When TiPt12In3 (P4/mmm) is calculated with r2SCAN meta-GGA, the mean formation energy of a set of vacancies is 1.07 eV. When NaBeAs (P4/nmm, No. 129) is calculated with HSE06 hybrid DFT, the calculated Eg (direct) is 2.03 eV and the calculated band gap with SOC is 1.86 eV. We ran r2SCAN meta-GGA on a neutral oxygen monovacancy in double perovskite La2MgRuO6 (O-rich) and found that its defect formation energy is 4.7 eV. We ran r2SCAN meta-GGA on the (10-11) GaZr4N3 surface (P63/mmc, No. 194) and found that its surface energy per unit area is 2.0 J m⁻². We ran r2SCAN+rVV10 on Ga7AlSb8 (F-43m) and found that its V/N is 29 Å³/atom. We ran HSE06 hybrid DFT on Ag4HgGe2S7 (Cc, No. 9) and found that its calculated band gap is 1.6 eV. When AgTe5 (Cmcm, No. 63) is calculated with r2SCAN meta-GGA, the net spin moment is 0.0 Bohr magnetons per atom. When interstitial As in monoclinic As2Se3 (P21/c) is calculated with the study of a defect in DD-RSH-CAM (with r2SCAN+rVV10's lattice and size correction), the depth of the deepest CTL from the closest band edge (DD-RSH-CAM functional) is 0.54 eV. We ran r2SCAN meta-GGA on the (103) surface of La4YSi2B8 (P4/mbm) and found that its surface energy per unit area is 1.5 J m⁻². When Ba3Sr4O7 (R-3m, No. 166) is calculated with HSE06 hybrid DFT, the calculated Eg (direct) is 4.05 eV and the calculated band gap with SOC is 3.99 eV. We ran r2SCAN+rVV10 on KSmS2 (R-3m, No. 166) and found that its modulus of rigidity is 30 GPa and its Young's modulus is 75 GPa. When the (010) surface of Cu2GaTe3 (Imm2) is calculated with r2SCAN meta-GGA, the r²SCAN ΔE_ads(H) is 0.24 eV, the E_ads of CH3 (r2SCAN) is 0.71 eV and the r²SCAN adsorption energy difference ΔE_H − ΔE_CH3 is -0.46 eV. We ran r2SCAN meta-GGA on Ba2Ta5O9 (P4/mmm, No. 123) and found that its modulus of rigidity is 127 GPa and its Young's modulus is 316 GPa. We ran DFT (PBEsol) on TiAs2 (Pnnm, No. 58) and found that its net spin moment is 0.0 Bohr magnetons per atom. When Co2AlSi2 (P-3m1, No. 164) is calculated with r2SCAN meta-GGA, the mean formation energy of a set of vacancies is 1.44 eV. We ran r2SCAN meta-GGA on BeZnSi2P4 (I-4, No. 82) and found that its ρ is 2.97 g/cm3, its energy above the lowest-energy combination of other phases is 10 meV atom⁻¹ and its cohesive energy Ec is 3.94 eV/atom. We ran r2SCAN+rVV10 on the (11-1) Pb7CdTi12O32 surface (Cm, No. 8) and found that its surface energy per unit area is 0.9 J m⁻². When In3Ga6Se8 (Pm, No. 6) (no spin) is calculated with r2SCAN meta-GGA, the formation energy per atom is -0.6 eV/atom. When Mg2GaSbN4 (Pmn21, No. 31) is calculated with r2SCAN meta-GGA, the self-trapped hole (STH) level above Ev is 0.53 eV and the energy gain upon hole self-trapping is 0.15 eV. We ran optB86b-vdW on Bi3InS6 (P21/m, No. 11) and found that its V/N is 24 Å³/atom. When Gd2BiN (P4/nmm) is calculated with r2SCAN meta-GGA (remark: the magnetic order is undecided), the net spin moment is 3.5 Bohr magnetons per atom. When Pd3Sn2P (Cmc21, No. 36) is calculated with r2SCAN meta-GGA, the bulk modulus B0 is 118 GPa. We ran a Pourbaix diagram (r2SCAN, with tabulated energies of ions and oxides) on CrFe15P64 (C2) (pH: 7) and found that its aqueous decomposition free energy ΔG_pbx at 1.23 V and pH 7 is 7.49 eV/atom, its dissolved plus gaseous atom fraction on an O- and H-free basis (pH = 7, E = 1.23 V) is 81 % and its Pilling–Bedworth ratio for the O-containing solids formed at pH 7 and 1.23 V is 0.3. We ran r2SCAN, against HSE06's band edges on a hydrogen interstitial defect in AgCuCdGeSe4 (I-4, No. 82) and found that its formation energy of H_i⁺ at the VBM is 0.94 eV.